First-principles data

Compound & Symmetry & Case & Functional & Result & experimental value \\
\hline
RuCo$_2$NiSi$_8$ & No. 123 & - & GGA-PBEsol & lattice parameter a 5.347 Å; lattice parameter c 5.530 Å; D$_{calc}$ 5.276 g cm⁻³; average nearest-neighbor distance 2.317 Å & - \\
2H-CuAlO2 & P63/mmc & - & GGA-PBE & lattice parameter a 2.884 Å; lattice parameter c 11.41 Å; D$_{calc}$ 4.951 g cm⁻³; average nearest-neighbor distance 1.894 Å & a = 2.863, c = 11.314 Å; CuAlO2 (rhombohedral, R-3m): density 5.104 g/cm³ (X-ray) \\
CaCu5-type YCo$_5$ & - & - & GGA-PBEsol & lattice parameter a 4.828 Å; lattice parameter c 3.895 Å; D$_{calc}$ 8.100 g cm⁻³; average nearest-neighbor distance 2.460 Å & a = 4.945, c = 3.958 Å (degassed, hydrogen removed), density 7.59 g/cm³ (hexagonal) \\
TlCo$_6$InO$_8$ & No. 87 & - & PBE+U & lattice parameter a 6.666 Å; lattice parameter c 9.395 Å & - \\
Hf3Ru2CoAs3 & Amm2 & +0.75% biaxial strain in the (001) plane & GGA-PBE & lattice parameter a 3.942 Å; unit cell dimension b 11.46 Å; lattice parameter c 6.382 Å; D$_{calc}$ 11.77 g cm⁻³; average nearest-neighbor distance 2.543 Å; minimum distance from Ru to its nearest neighbors 2.515 Å & - \\
In$_2$AlPAs$_2$ & No. 44 & - & r²SCAN & lattice parameter a 4.150 Å; unit cell dimension b 12.52 Å; lattice parameter c 5.888 Å; D$_{calc}$ 4.751 g cm⁻³; average nearest-neighbor distance 2.480 Å; minimum distance from As to its nearest neighbors 2.450 Å & - \\
Sr$_2$MgGe$_2$O$_7$ melilite & - & [001] axis strained uniaxially by -0.5% & r²SCAN & lattice parameter a 8.191 Å; lattice parameter c 5.299 Å; D$_{calc}$ 4.268 g cm⁻³; average nearest-neighbor distance 1.902 Å; minimum distance from O to its nearest neighbors 1.730 Å; distance from O to its farthest first-shell neighbor 1.936 Å & - \\
TaNbN$_2$ & No. 40 & -1.6% (100) biaxial strain & GGA-PBE & lattice parameter a 5.816 Å; unit cell dimension b 5.816 Å; lattice parameter c 10.08 Å; D$_{calc}$ 11.76 g cm⁻³; average nearest-neighbor distance 2.215 Å; minimum distance from Ta to its nearest neighbors 2.211 Å & - \\
SnGeBi$_4$Te$_8$ & - & sheet & GGA-PBEsol & lattice parameter a 4.334 Å; unit cell dimension b 7.528 Å; average nearest-neighbor distance 3.026 Å; out-of-plane distance between the outermost atoms 11.08 Å & - \\
FeNbO$_3$ & No. 63 & - & PBE+U & lattice parameter a 7.672 Å; unit cell dimension b 7.830 Å; lattice parameter c 7.858 Å & - \\
In$_4$P$_2$AsSb & No. 115 & - & GGA-PBEsol & lattice parameter a 4.309 Å; lattice parameter c 12.18 Å; D$_{calc}$ 5.271 g cm⁻³; average nearest-neighbor distance 2.610 Å; minimum distance from As to its nearest neighbors 2.634 Å; distance from As to its farthest first-shell neighbor 2.634 Å & - \\
Eu$_2$RuGe$_3$ & No. 194 & - & PBE+U & lattice parameter a 8.664 Å; lattice parameter c 8.583 Å & - \\
Ba$_2$TiSnO$_6$ & No. 123 & - & r²SCAN & lattice parameter a 5.744 Å; lattice parameter c 4.079 Å; D$_{calc}$ 6.630 g cm⁻³; average nearest-neighbor distance 2.176 Å; minimum distance from Ba to its nearest neighbors 2.872 Å; distance from Ba to its farthest first-shell neighbor 2.878 Å & - \\
K$_2$Mn$_2$O$_3$F$_2$ & No. 12 & - & PBE+U & lattice parameter a 12.00 Å; unit cell dimension b 8.554 Å; lattice parameter c 6.502 Å; interaxial angle β in the conventional cell 91.40 ° & - \\
NiWMo2 & Cmm2 & -0.8% uniaxial strain along [100] & GGA-PBEsol & lattice parameter a 3.193 Å; unit cell dimension b 4.236 Å; lattice parameter c 8.406 Å; D$_{calc}$ 12.69 g cm⁻³; average nearest-neighbor distance 2.560 Å; minimum distance from Ni to its nearest neighbors 2.526 Å & - \\
Al$_2$GaInN$_4$ & Cm & +2% biaxial strain in the (001) plane & GGA-PBEsol & lattice parameter a 12.14 Å; unit cell dimension b 3.287 Å; lattice parameter c 5.568 Å; D$_{calc}$ 5.026 g cm⁻³; average nearest-neighbor distance 1.942 Å; minimum distance from Al to its nearest neighbors 1.888 Å & - \\
Mo$_2$C & No. 60 & - & DFT-LDA & lattice parameter a 4.690 Å; unit cell dimension b 5.966 Å; lattice parameter c 5.149 Å; D$_{calc}$ 9.401 g cm⁻³; average nearest-neighbor distance 2.075 Å; minimum distance from C to its nearest neighbors 2.075 Å & a = 4.731 Å (powder XRD, on the paper's own axes), density 9.18 g/cm³ (β, orthorhombic) \\
NaO & No. 71 & -3.6% (010) biaxial strain & GGA-PBE & lattice parameter a 3.493 Å; unit cell dimension b 5.014 Å; lattice parameter c 5.922 Å; D$_{calc}$ 2.497 g cm⁻³; average nearest-neighbor distance 1.941 Å; minimum distance from O to its nearest neighbors 1.540 Å & unstrained NaO (hexagonal, P-62m): density 2.6 g/cm³ \\
AgAsS$_2$ & No. 148 & +1% (0001) biaxial strain & GGA-PBEsol & lattice parameter a 13.88 Å; lattice parameter c 8.859 Å; D$_{calc}$ 4.994 g cm⁻³; average nearest-neighbor distance 2.339 Å; minimum distance from Ag to its nearest neighbors 2.541 Å; distance from Ag to its farthest first-shell neighbor 2.711 Å & unstrained AgAsS2 (R-3): a = 13.98, c = 9.12 Å (diffraction); unstrained AgAsS2 (trechmannite, R-3): density 4.77 g/cm³ (synthetic, X-ray density) \\
Sn3Ge8Si3 & Cm & +0.75% uniaxial strain along [001] & GGA-PBE & lattice parameter a 13.77 Å; unit cell dimension b 4.138 Å; lattice parameter c 12.63 Å; D$_{calc}$ 4.741 g cm⁻³; average nearest-neighbor distance 2.498 Å; minimum distance from Sn to its nearest neighbors 2.591 Å & - \\
La$_2$Co$_2$O$_3$Se$_2$ & No. 139 & ISPIN = 1 & GGA-PBEsol & lattice parameter a 3.983 Å; lattice parameter c 16.92 Å; D$_{calc}$ 7.445 g cm⁻³; average nearest-neighbor distance 2.260 Å & La2Co2O3Se2 (tetragonal 2322 layered oxyselenide, I4/mmm): a = 4.07, c = 18.419 Å (powder, diffraction) \\
WMo$_3$Se$_3$Te$_5$ & No. 156 & - & rev-vdW-DF2 & lattice parameter a 3.443 Å; lattice parameter c 27.41 Å; D$_{calc}$ 7.945 g cm⁻³; average nearest-neighbor distance 2.656 Å; minimum distance from Te to its nearest neighbors 2.715 Å; distance from Te to its farthest first-shell neighbor 2.725 Å & - \\
CsCl-type CsAu & - & - & GGA-PBE & lattice parameter a 4.381 Å; D$_{calc}$ 6.513 g cm⁻³; average nearest-neighbor distance 3.794 Å & a = 4.262 Å (CsCl type), density 7.065 g/cm³ (CsCl type) \\
Sr$_2$NbTiO$_6$ & No. 123 & +1.5% (110) biaxial strain & GGA-PBEsol & lattice parameter a 3.971 Å; lattice parameter c 8.035 Å; D$_{calc}$ 5.401 g cm⁻³; average nearest-neighbor distance 2.138 Å; minimum distance from O to its nearest neighbors 1.986 Å; distance from O to its farthest first-shell neighbor 2.017 Å & - \\
ZrV$_3$O$_8$ & No. 12 & [010] axis strained uniaxially by -1% & GGA-PBEsol & lattice parameter a 9.176 Å; unit cell dimension b 5.856 Å; lattice parameter c 4.637 Å; D$_{calc}$ 4.960 g cm⁻³; average nearest-neighbor distance 1.919 Å; minimum distance from Zr to its nearest neighbors 2.066 Å & - \\
MoVS$_4$ & No. 187 & - & PBE+D3(BJ) & lattice parameter a 3.143 Å; lattice parameter c 11.81 Å; D$_{calc}$ 4.521 g cm⁻³; average nearest-neighbor distance 2.369 Å & - \\
alpha-Ge$_3$N$_4$ & - & - & GGA-PBEsol & lattice parameter a 8.230 Å; lattice parameter c 5.951 Å; D$_{calc}$ 5.212 g cm⁻³; average nearest-neighbor distance 1.836 Å & a = 8.196, c = 5.93 Å (α), density 5.25 g/cm³ (α) \\
Be$_3$ZnO$_4$ & No. 6 & - & GGA-PBEsol & lattice parameter a 4.620 Å; unit cell dimension b 2.794 Å; lattice parameter c 4.981 Å; D$_{calc}$ 4.039 g cm⁻³; average nearest-neighbor distance 1.677 Å; interaxial angle β in the conventional cell 90.19 ° & - \\
SrZrSe$_3$ & No. 194 & - & r²SCAN & lattice parameter a 7.093 Å; lattice parameter c 6.408 Å; D$_{calc}$ 4.945 g cm⁻³; average nearest-neighbor distance 2.850 Å; minimum distance from Zr to its nearest neighbors 2.676 Å; distance from Zr to its farthest first-shell neighbor 2.676 Å & - \\
SnSiTe & No. 129 & +2.4% (001) biaxial strain & r²SCAN+rVV10 & lattice parameter a 3.823 Å; lattice parameter c 10.54 Å; D$_{calc}$ 5.915 g cm⁻³; average nearest-neighbor distance 2.931 Å; minimum distance from Te to its nearest neighbors 3.045 Å; distance from Te to its farthest first-shell neighbor 3.045 Å & - \\
Mg$_2$SnSiO$_6$ & No. 146 & - & GGA-PBE & lattice parameter a 5.086 Å; lattice parameter c 13.78 Å; D$_{calc}$ 4.702 g cm⁻³; average nearest-neighbor distance 1.898 Å; minimum distance from Sn to its nearest neighbors 2.041 Å; distance from Sn to its farthest first-shell neighbor 2.139 Å & - \\
GeMo$_3$C$_3$Sn & No. 156 & - & GGA-PBE & lattice parameter a 3.495 Å; lattice parameter c 11.95 Å; D$_{calc}$ 6.771 g cm⁻³; average nearest-neighbor distance 2.096 Å; minimum distance from C to its nearest neighbors 1.952 Å; distance from C to its farthest first-shell neighbor 2.190 Å & - \\